Computed values

* fluorite-type NpH$_{2}$, (001) in-plane biaxial strain of +1.6%: r²SCAN+SOC (remark: not the ground state) calculated band gap 0.00 eV
* ordered HfS$_{0.5}$Se$_{1.5}$ (Pm): r2SCAN meta-GGA calculated band gap 0.85 eV; vs lab value: HfS0.5Se1.5 (alloy, P-3m1): band gap 1.35 eV (300 K, optical absorption edge)
* 2H-Ge, +1.5% shear deformation between [0001] and [1$\bar{1}$00]: GFN1-xTB (tight binding) calculated band gap 0.00 eV
* C$_{14}$H$_{10}$ (P2$_{1}$), at 1 gigapascals: N12-SX calculated band gap 3.53 eV
* C3H6CrN2O6 (P21/m), -1.5% biaxial strain in the (001) plane: r2SCAN meta-GGA calculated band gap 1.55 eV
* La4ZnAg2Ga (R3m), R3m order with 25% unlike pairs: DFT (PBEsol) calculated band gap 0.00 eV
* PbGe$_{14}$Si (P3m1), at 2 gigapascals: HSE06 hybrid DFT calculated band gap 0.00 eV
* Ti$_{6}$SiC$_{2}$F$_{6}$ (P$\bar{3}$1m): HSE06 hybrid DFT calculated band gap 0.30 eV
* ZnHg$_{2}$MgTe$_{4}$ (P$\bar{4}$m2): r2SCAN meta-GGA calculated band gap 0.74 eV
* Sr2TaNO3 (Immm), +1.5% biaxial strain in the (001) plane: HSE06 hybrid DFT calculated band gap 1.80 eV
* Cu$_{2}$SrGeS$_{4}$ (I$\bar{4}$2m): HSE06 hybrid DFT calculated band gap 2.11 eV; vs lab value: Cu2SrGeS4 (trigonal): band gap 2.8 eV
* PdPt$_{5}$Ta$_{4}$ (P4/mmm), uniaxial strain ε = +4.5% along [100]: optB88-vdW calculated band gap 0.00 eV
* V$_{2}$CS (P6$_{3}$/mmc): HSE06 hybrid DFT calculated band gap 0.00 eV
* K5AgO2Se (P4/mmm), -2% uniaxial strain along [001]: DFT-LDA calculated band gap 1.49 eV
* AgPd$_{2}$Cr (P4/mmm), at 16 gigapascals: DFT (PBEsol) calculated band gap 0.00 eV
* RbCs$_{3}$OI$_{2}$ (Immm), using the Cs$_{3}$RbOBr$_{2}$ cell parameters: DSH calculated band gap 3.78 eV
* CuSiS$_{2}$Se (C2/m): HSE06 hybrid DFT calculated band gap 0.00 eV
* AlCu$_{4}$Ni$_{2}$ (R3m): HSE06 hybrid DFT calculated band gap 0.00 eV
* Sc2C3N6 (R-3c): M06-HF calculated band gap 10.70 eV
* Ag$_{2}$Au$_{2}$Ti$_{7}$Zr (I4mm), under biaxial strain of +2.25% in the (001) plane, other dimensions fixed: r2SCAN meta-GGA calculated band gap 0.00 eV
* Li4UO5 (I4/m), +2.25% biaxial strain in the (001) plane, other dimensions held: N12 calculated band gap 1.99 eV
* CoCrMn$_{14}$ (P4/mmm), at 4 gigapascals: r2SCAN meta-GGA calculated band gap 0.00 eV
* ordered Ga$_{0.875}$Al$_{0.125}$Se (P3m1): vdW-DF2 calculated band gap 0.19 eV
* WC (P6$_{3}$/mmc): MS2 calculated band gap 0.00 eV; vs lab value: WC (P-6m2): band gap 0 eV (a metal, no gap)